First-principles data

Mg6In2Ga [P-62m], (10-10) surface, 13.9 Å film | r2SCAN+SOC | calculated electronic band gap 0.0 eV
MgLa2Y [No. 99], neutral La-on-Mg antisite (La_Mg), 32-atom cell, μ_i = μ_i(pure element) | r2SCAN+SOC (remark: doubtful: it includes the strain energy of another functional's geometry) | formation energy 0.6 eV
Ta4C2Se3S [Pm] | r²SCAN (remark: doubtful: it includes the strain energy of another functional's geometry) | ΔH_f -1.0 eV per atom
Ta2WRu9 [No. 123] | GAM | density of states N(E) averaged over approximately E_F ± 0.4 eV 1.105 states/eV per atom
Zr2TaSe6 [No. 2], As-for-Se substitution (As_Se) (next to 2 Ta and 1 Zr), site fraction 1/24 | r2SCAN+D3(BJ) | energy of substitution 1.2 eV
delafossite AgInO2 [R-3m] | HSE06 | calculated maximum bandgap in the neighbourhood of the Fermi energy 1.649 eV | calculated energy of the lowest unoccupied state relative to the highest occupied state 1.649 eV; vs experiment: optical gap = 1.9 eV (optical onset)
MnGa6 [Cmcm], neutral Mn vacancy, 28-atom cell | PBEsol+DMFT | maximum long-time d-shell magnetic moment in the paramagnetic phase 0.682 μ_B | largest instantaneous d-shell magnetic moment 2.121 μ_B
ScZr4N4 [No. 87], C-for-N substitution (C_N), site fraction 1/16 | HSE06 | density of states N(E) averaged over approximately E_F ± 0.4 eV 0.278 states/eV per atom
SrAg2S2 [No. 164] | r²SCAN | ΔH_f -1.1 eV per atom
AlB4N3P2 [No. 44], Ge-for-P substitution (Ge_P), site fraction 1/10 | PBEsol | calculated maximum bandgap in the neighbourhood of the Fermi energy 0.203 eV | calculated energy of the lowest unoccupied state relative to the highest occupied state 0.000 eV
LuCuO3 [No. 62], (100)-oriented surface, 9.1 Å thick film | r2SCAN+D3(BJ)-ATM | ionization potential (IP) 6.2 eV
In2S [No. 11] | PBEsol | a 3.898 Å | unit-cell edge length b 5.861 Å | lattice parameter c 6.568 Å | mass density 6.066 g/cm³ | avg. NN distance r_NN 2.743 Å | average distance between S and its 6 nearest neighbours 2.812 Å; vs experiment: In2S (phase not stated): density = 5.87 g/cm³
RbNaHgF6 [No. 149], neutral F interstitial (F_i), 27-atom cell, μ_i = μ_i(pure element) | r2SCAN+D4 | formation energy -0.3 eV
Zn3Al5 [No. 166] | WC | ΔH_f 0.0 eV per atom
HfZrSn2S8 [No. 12] | r²SCAN | a 12.80 Å | unit-cell edge length b 7.347 Å | lattice parameter c 7.339 Å
Ba2PdCu3Sb4 [No. 21], Sn-for-Sb substitution (Sn_Sb) (site 2 of 3), site fraction 1/12 | r²SCAN | a 6.663 Å | unit-cell edge length b 6.688 Å | lattice parameter c 10.70 Å | ⟨d_NN⟩ (dopant site, 4-fold coordination) 2.724 Å | per-atom volume change ΔV/V_0 -0.076 %
Ba5Sb4 [No. 14], S-for-Sb substitution (S_Sb) (7-fold site), site fraction 1/16 | PBEsol | total spin magnetic moment of the cell 1 μ_B
1T-HfTe2 [No. 164], Ge-for-Te substitution (Ge_Te), site fraction 1/18 | LDA (remark: doubtful: it includes the strain energy of another functional's geometry) | energy of substitution 2.1 eV
In2PAs [No. 146], Se-for-As substitution (Se_As) (site 1 of 2), site fraction 1/8 | r²SCAN | calculated energy of the lowest unoccupied state relative to the highest occupied state 0.000 eV
Cr4CoGaS8 [No. 216] | MS0 | largest atomic spin magnetic moment 2.852 μ_B
Pd5In6 [No. 12], Au-for-Pd substitution (Au_Pd) (site 3 of 3), site fraction 1/15 | SevenNet-0 (machine-learned potential) | energy of substitution 0.9 eV
La2CN3Cl [No. 65] | GW (G0W0 from PBEsol) | calculated maximum bandgap in the neighbourhood of the Fermi energy 2.604 eV | calculated energy of the lowest unoccupied state relative to the highest occupied state 2.604 eV
Zr3MoRu2Si3 [No. 8], neutral Zr-site vacancy (V_Zr) (site 1 of 2), 27-atom cell, μ_i = μ_i(pure element) | vdW-DF (remark: doubtful: it includes the strain energy of another functional's geometry) | formation energy 4.0 eV
AgNi2GaF8 [No. 65], neutral Ga-on-Ni antisite (Ga_Ni), 24-atom supercell | r2SCAN+rVV10 (remark: doubtful) | calculated maximum bandgap in the neighbourhood of the Fermi energy 1.080 eV